[DFT-HSE06] epsilon-SnCu3 [No. 63]: ΔEf = -0.05 eV/atom [lab value: SnCu3 (ε): formation enthalpy -31 kJ/mol, or -0.081 eV/atom (298 K)]
[DFT-PBEsol] rock salt BaTe [No. 225]: ΔEf = -1.79 eV/atom [lab value: formation enthalpy -64.4 kcal/mol (298 K)]
[r2SCAN+D4] Mn3B4 [Immm]: ΔEf = -0.43 eV/atom [lab value: formation enthalpy -236.4 kJ/mol (orthorhombic, 298 K)]
[BEEF-vdW] Sb2O5 [No. 15]: ΔEf = -1.18 eV/atom [lab value: formation enthalpy -1.44 eV/atom (298 K)]
[PET-MAD (a learned potential that was trained on r2SCAN), at its own relaxed structure and not DFT's] Sn3Sc5 [No. 193]: ΔEf = -0.78 eV/atom
[r2SCAN+D3] chalcopyrite MgSiP2: ΔEf = -0.53 eV/atom
[revPBE] pyrochlore Ti2Y2O7 [No. 227]: ΔEf = -3.16 eV/atom [lab value: formation enthalpy -3874 kJ/mol, or -3.65 eV/atom (298 K)]
[SCAN] Tl3PS4 [Pnma]: ΔEf = -0.50 eV/atom
[BLYP] SbF3 [No. 40]: ΔEf = -2.37 eV/atom [lab value: formation enthalpy -915.5 kJ/mol (orthorhombic, 298 K)]
[rev-vdW-DF2] CdEuGeS4 [No. 40]: ΔEf = -1.02 eV/atom
[DFT-HSE06] wurtzite ZnS [No. 186]: ΔEf = -0.97 eV/atom [lab value: ZnS (F-43m): formation enthalpy -205.98 kJ/mol (298 K, more stable of two crystalline forms)]
[revPBE] D022 Al3Ti: ΔEf = -0.39 eV/atom [lab value: formation enthalpy -0.3687 eV/atom (γ)]
[RPBE] Mo5Ge3 [No. 193]: ΔEf = 0.01 eV/atom
[DFT-r2SCAN] orthorhombic LaScO3 [Pnma]: ΔEf = -3.81 eV/atom
[r2SCANh] C15 Rh2Y: ΔEf = -0.83 eV/atom [lab value: formation enthalpy -196.2 kJ/mol (powder, direct synthesis calorimetry at 1473 K)]
[BLYP] GaGd4SbS9 [No. 41]: ΔEf = -1.59 eV/atom